DFT results

| formula | space group | system | functional | average volume per atom [A^3/atom] | measured |
|---|---|---|---|---|---|
| Ti4CN3 | Cmmm | +3.6% uniaxial strain along [001] | MACE-MPA-0 (machine-learned potential) | 9.8 | - |
| monoclinic ordered NbAs0.25P0.75 | No. 9 | Cc configuration, 50% heteroatomic pairs | PBEsol | 15.9 | - |
| trigonal titanium oxide TiO2 | No. 154 | - | SevenNet-l3i5 (machine-learned potential) | 20.2 | TiO2 (P42/mnm): volume = 10.41 Å³/atom (diffraction) |
| monoclinic ordered Sc0.75In0.25N | No. 12 | -1% isotropic strain within the (001) plane | PBEsol | 11.4 | - |
| zinc-blende InAs | - | - | LDA | 27.6 | volume = 27.79 Å³/atom (diffraction) |
| PbCaFeBiO6 | F-43m | - | MACE-MPA-0 (machine-learned potential) | 13.8 | - |
| Sr2SnRuO6 | I4/m | - | PBE | 13.4 | - |
| monoclinic cobalt indium antimonide Co2InSb | No. 4 | +1.5% uniaxial deformation along [001] | r2SCAN | 15.5 | - |